| Crystal | Space group | System | Method | Remark | Result | measured |
|---|---|---|---|---|---|---|
| Sn3Ge5 | Cm | neutral Sn vacancy (site 3 of 3), 32-atom cell | mBEEF | - | density of states within about 0.4 eV of the Fermi level 0.159 states/eV per atom | - |
| In2GaAl3P6 | P3m1 | Hf substituting for In (site 1 of 2), 1 in 6 | HSE | doubtful: the moment doesn't fit the electron count, so bands are partly filled on this k-mesh | calculated widest gap near the Fermi level 1.467 eV; calculated gap between filled and empty levels 0.000 eV; net spin moment of the cell 0.500 μB; largest spin moment on one atom 0.216 μB | - |
| monoclinic Zn4Hg2Cd2Se5S3 | Pm, No. 6 | - | PET-OMAD-S (machine-learned potential) | - | highest zone-centre vibration of the computed cell 304.8 cm⁻¹; energy of mixing from CdHgZn2S4 and CdHgZn2Se4 in the R3m structure 7.200 meV/atom | - |
| tetragonal SnMg7 | I4/mmm, No. 139 | aluminum at the tin position (Al_{Sn}), 1 in 9 | r²SCAN | - | density of states within about 0.4 eV of the Fermi level 0.367 states/eV per atom | - |
| trigonal AlNbZrC | P-3m1, No. 164 | tin at the aluminum position (Sn_{Al}), 1 in 8 | r²SCAN | - | lattice constant a 3.221 Å; lattice constant c 14.27 Å; mean distance from the doped site to its 12 nearest neighbours 3.109 Å; change in volume per atom 0.681 % | - |
| monoclinic CoZrHfSi2 | C2/m, No. 12 | - | GGA-PBEsol | - | volume 15.4 Å³ per atom | - |
| tetragonal CuAgHf2 | P4mm, No. 99 | (110) surface plane, 14.1 Å film | GGA-PBEsol | - | density of states within about 0.2 eV of the Fermi level 0.647 states/eV per atom | - |
| hexagonal CuAu3 | P63/mmc, No. 194 | - | r2SCAN+SOC | - | density of states within about 0.2 eV of the Fermi level 0.298 states/eV per atom | - |
| monoclinic Zn2AgPd8 | C2/m, No. 12 | - | PET-OMAD-S (machine-learned potential) | - | bulk modulus 171 GPa | - |
| orthorhombic Ag6La5Sr | Cmmm, No. 65 | (010) surface plane, 8.0 Å film | GGA-PBEsol | - | work function 2.99 eV | - |
| tetragonal Al3Fe2Mn | P4/mmm, No. 123 | (101) surface plane, 5.4 Å film | r²SCAN | - | density of states within about 0.2 eV of the Fermi level 0.508 states/eV per atom; spin polarisation near the Fermi level -26.33 %; largest spin moment on one atom 3.626 μB | - |
| tetragonal Sn2InAg5 | I4/mmm, No. 139 | - | BEEF-vdW | - | density of states within about 0.4 eV of the Fermi level 0.326 states/eV per atom | - |
| orthorhombic GaTlPd4Nb2 | Pmmm, No. 47 | - | GGA-PBEsol | - | volume 16.1 Å³ per atom | - |
| Sc4PdCu2Ga | R-3m | - | PET-OMat-S (machine-learned potential) | without LO-TO splitting | highest zone-center phonon 230 cm⁻¹ | - |
| orthorhombic Ag2GeS3 | Cmc21, No. 36 | selenium at the sulfur position (Se_{S}) (next to 1 Ge), 1 in 24 | DFT-LDA | - | calculated widest gap near the Fermi level 0.294 eV; calculated gap between filled and empty levels 0.294 eV | undoped Ag2GeS3 (Cmc21): band gap = 2.04 eV (powder, UV-vis diffuse reflectance) |
| D022 vanadium trialuminide | I4/mmm, No. 139 | rhenium at the vanadium position (Re_{V}), 1 in 9 | rev-vdW-DF2 | - | density of states within about 0.4 eV of the Fermi level 0.375 states/eV per atom | - |
| tetragonal Sn2BeMgAs4 | I-4, No. 82 | - | r²SCAN | - | lattice constant a 5.810 Å; lattice constant c 11.77 Å; density 4.769 g/cm³; mean distance to the nearest neighbour 2.415 Å; mean distance from Sn to its 4 nearest neighbours 2.629 Å | - |
| monoclinic ZnBa2O2Cl2 | C2/m, No. 12 | neutral vacancy on the zinc sublattice (V_{Zn}), 28-atom cell | DD-r2SCANH | - | calculated gap between filled and empty levels 4.865 eV; net spin moment of the cell 2 μB; largest spin moment on one atom 0.939 μB | - |
| orthorhombic tantala | Pmmn, No. 59 | silicon at the oxygen position (Si_{O}) (site 1 of 3), 10% Si | mTASK | doubtful: the moment doesn't fit the electron count, so bands are partly filled on this k-mesh | calculated gap between filled and empty levels 0.000 eV | - |
| tetragonal CoMnBaP2 | I-4m2, No. 119 | (100) surface plane, 5.7 Å film | r2SCAN+rVV10 | doubtful | work function 3.46 eV | - |
| rhombohedral Co5Ir2 | R-3m, No. 166 | (11-20) surface plane, 3.9 Å film | GGA-PBEsol | - | work function 4.66 eV | - |
| TaOI2 | - | 2D sheet | HLE16 | - | ionization energy 6.57 eV | - |
| trigonal Ca3SeTe2 | P-3m1, No. 164 | - | DFT-LDA | - | electron effective mass 0.34 electron masses | - |
| tetragonal GaZn2Hf2 | P4/mbm, No. 127 | (100) surface plane, 9.6 Å film | r²SCAN | - | density of states within about 0.2 eV of the Fermi level 0.540 states/eV per atom | - |
| monoclinic VTiSi4 | C2/m, No. 12 | (001) surface plane, 14.2 Å film | DFT-LDA | - | density of states within about 0.2 eV of the Fermi level 0.422 states/eV per atom | - |
| tetragonal FeVTa | P4/nbm, No. 125 | - | MACE-MPA-0 (machine-learned potential) | - | bulk modulus 165 GPa | - |
| NbW3S6Te2 | Cm | neutral S vacancy (site 3 of 6), 24-atom cell, from the pure elements | rVV10 | - | formation energy 2.96 eV | - |
| rhombohedral InZnAsTe | R3m, No. 160 | (11-20) surface plane, 4.3 Å film | r2SCAN+rVV10 | - | surface energy 0.48 J/m² | - |
| A15 PtNb3 | - | - | SOGGA | - | density of states within about 0.4 eV of the Fermi level 1.105 states/eV per atom | - |
| trigonal Mn2PbCl6 | P-31m, No. 162 | (11-20) surface plane, 12.9 Å film | r²SCAN | - | ionization energy 6.44 eV | - |
| Zr2NbVO8F2 | Cm | - | mTASK | doubtful | hole mass (harmonic mean over directions) 6.722 m_e | - |
| AlBiO3 | - | (001) slab, about 10 Å thick (on the ordered crystal's own axes), with Y for the outermost Bi | HISS+SOC | - | calculated smallest direct gap 4.363 eV | - |